DFT results

## chalcopyrite ZnSnAs2 in I-42d
DFT-PBEsol results
atomic volume: 25.1 A^3/atom
measured: volume 25.04 Å³/atom (diffraction)

## Lu2TaNbO8 in Immm
DFT-PBEsol results
atomic volume: 12.7 A^3/atom

## HfZrO4 in P-4m2, -1.5% biaxial strain in the (001) plane
DFT-PBEsol results
atomic volume: 10.7 A^3/atom

## Mg2CdZnSe4 in R-3m
RPBE results
atomic volume: 22.3 A^3/atom

## GeSi3 in P3m1
DFT-PBE results
atomic volume: 21.3 A^3/atom

## MnFeCo3Ni3 in P4mm, uniaxial strain ε = +1% along [110]
PET-OMat-S (machine-learned potential) results
atomic volume: 11.1 A^3/atom

## L21 Ni2MnSb
PET-OMat-S (machine-learned potential) results
atomic volume: 13.8 A^3/atom
measured: volume 13.50 Å³/atom (diffraction)

## Cu2InAlO4 in P-3m1
DFT-PBE results
atomic volume: 12.2 A^3/atom

## RuAl2 in I4/mmm
DFT-PBEsol results
atomic volume: 13.7 A^3/atom

## rhombohedral molybdenum(IV) sulfide, biaxially strained by +1.5% in the (0001) plane
SevenNet-l3i5+D3(BJ) (machine-learned potential) results
atomic volume: 17.7 A^3/atom
measured: unstrained MoS2 (R3m): volume 17.61 Å³/atom (diffraction)

## Ba2TiMnO6 in Fm-3m
SevenNet-0 (machine-learned potential) results
remark: not the ground state
atomic volume: 12.8 A^3/atom

## TaNb2WRu2 in P4mm, +1.5% biaxial strain in the (110) plane
DFT (r2SCAN) results
atomic volume: 16.4 A^3/atom